Simulation summary

[HSE06@PBE] InTe [P63/mmc, no. 194], 2D sheet, 1-layer slab: ionization potential = 5.80 eV
[r²SCAN] In2Al2S5O [C2], (100) surface, 4.5 Å film: ionization potential = 6.01 eV
[WC] AlN, 2D sheet: ionization potential = 5.40 eV
[r²SCAN] CuPt-ordered GaP0.5As0.5 [R3m, no. 160], (11-20) facet, d_slab = 9.8 Å: ionization potential = 5.35 eV
[PBEsol] YAuPb [F-43m], (110) surface, 4.8 Å film: ionization potential = 3.88 eV
[PBEsol] Si2CGe [P3m1], (11-20) surface, 6.9 Å film: ionization potential = 4.63 eV
[PBEsol] zinc blende Si0.5Ge0.5 [F-43m, no. 216], (110) facet, hydrogen-terminated film, 7.8 Å thick: ionization potential = 4.56 eV
[LDA] Si3GeSn2 [P3m1], (11-20) surface, 8.4 Å film, hydrogen-capped: ionization potential = 4.54 eV
[HSE06] Cs2PtBr6, (110) film, about 8 Å thick, with I for the outermost Br: ionization potential = 6.29 eV
[PBE+D3] GaAl2P3 [I-4m2], (100) surface, 5.8 Å film: ionization potential = 5.38 eV
[r2SCAN+rVV10] TiSn2S6 [C2/m, no. 12], 2D sheet, 1-layer slab: ionization potential = 6.71 eV
[HSE06@PBE] orthorhombic Sb2Se3 [Pnma], sheet, 2 layers: ionization potential = 5.32 eV [expt.: Sb2Se3 (orthorhombic, Pbnm setting, Pnma): ionisation energy = 5.13 eV ((100) face, XPS valence band edge and secondary electron cut-off)]
[r²SCAN] Si2Ge2H, 2D sheet: ionization potential = 4.53 eV
[LDA] InBr [Cmcm, no. 63], 2D sheet, 2-layer-thick film: ionization potential = 4.73 eV
[HSE06] BiSbSeTe2 [R3m, no. 160], 2D sheet, 2-layer-thick film (remark: doubtful): ionization potential = 5.01 eV
[LDA] Te-I, (0001) facet, d_slab = 6.0 Å: ionization potential = 5.55 eV [expt.: Te (P3121): ionisation energy = 4.9 eV (photoemission threshold)]
[HSE06@PBE] stishovite (SiO2) [P42/mnm], (110) surface, 5.9 Å film: ionization potential = 9.50 eV [expt.: SiO2 (amorphous): ionisation energy = 9.4 eV]
[PBE+D3(BJ)] 24H-CdI2, 2D sheet, 4-layer-thick film: ionization potential = 6.23 eV
[PBEsol] wurtzite GaAs, (10-10) facet, d_slab = 6.9 Å: ionization potential = 5.00 eV [expt.: GaAs (F-43m): ionisation energy = 5.56 eV]
[PBE] antifluorite Na2Se [Fm-3m, no. 225], (110) facet, d_slab = 9.7 Å: ionization potential = 4.60 eV
[PBE0@PBE] wurtzite CdS [P63mc, no. 186], (11-20) facet, d_slab = 10.5 Å: ionization potential = 7.10 eV [expt.: CdS (P63mc): ionisation energy = 7.21 eV]
[PBEsol] InGaS3 [R32, no. 155], (10-10) facet, d_slab = 3.7 Å: ionization potential = 6.29 eV
[HSE06@PBE] MgAl2H8, 2D sheet: ionization potential = 8.69 eV
[HSE06@PBE] ZrSiC2 [P63mc, no. 186], (10-10) facet, d_slab = 8.5 Å: ionization potential = 3.44 eV